Calculated properties

## CdCr(BF4)2 (P-1)
r2SCAN+rVV10 results
largest atomic moment: 2.85 μB
magnetisation: 0.00 T
lead of parallel spins over the best other order: -178.3 meV per magnetic atom

## NpRh₂Si₂ (I4/mmm)
PBE results
largest atomic moment: 3.54 μB
magnetisation: 0.00 T
size of the spin polarisation at Fermi level: 0.0 %
lead of parallel spins over the best other order: -20 meV per magnetic atom

## Nb4Co8Al3Si (Pm-3m)
r2SCAN results
largest atomic moment: 1.26 μB
magnetisation: 0.51 T
size of the spin polarisation at Fermi level: 99 %
lead of parallel spins over the best other order: 161 meV per magnetic atom

## Zr₂Co₃Sn (P3̄m1)
r2SCAN results
largest atomic moment: 1.46 μB
magnetisation: 0.37 T
size of the spin polarisation at Fermi level: 100 %
lead of parallel spins over the best other order: 52 meV per magnetic atom

## MnRh₂TeSe₃ (Imm2)
r2SCAN+rVV10 results
largest atomic moment: 4.14 μB
magnetisation: 0.00 T
lead of parallel spins over the best other order: -87 meV per magnetic atom

## NaAgPb2F11 (P-1)
r2SCAN results
largest atomic moment: 0.59 μB
magnetisation: 0.00 T
lead of parallel spins over the best other order: 0.0 meV per magnetic atom

## Hg2FeWO6 (P-1)
r2SCAN+U results
largest atomic moment: 3.89 μB
magnetisation: 0.00 T
lead of parallel spins over the best other order: -14 meV per magnetic atom

## Sr₂CuTeO₆ (I4/m)
r2SCAN results
largest atomic moment: 0.68 μB
magnetisation: 0.00 T
lead of parallel spins over the best other order: -1.6 meV per magnetic atom
lab value: ordered moment 0.69 μB (for Cu, at 1.5 K, by neutron diffraction)

## GaCr₂AsO₈ (Imm2)
r2SCAN results
largest atomic moment: 1.77 μB
magnetisation: 0.41 T
size of the spin polarisation at Fermi level: 100 %
lead of parallel spins over the best other order: 25 meV per magnetic atom

## NaMnP (P4/nmm)
r2SCAN+rVV10 results
largest atomic moment: 3.73 μB
magnetisation: 0.00 T
lead of parallel spins over the best other order: -546 meV per magnetic atom
lab value: ordered moment 3.63 μB (for Mn, at 15 K, by neutron diffraction)

## LiMnMo₂O₈ (P1̄)
r2SCAN+U results
largest atomic moment: 3.31 μB
magnetisation: 0.00 T
lead of parallel spins over the best other order: -6 meV per magnetic atom

## VSiN2 (R-3m)
r2SCAN results
largest atomic moment: 1.82 μB
magnetisation: 0.00 T
lead of parallel spins over the best other order: -443 meV per magnetic atom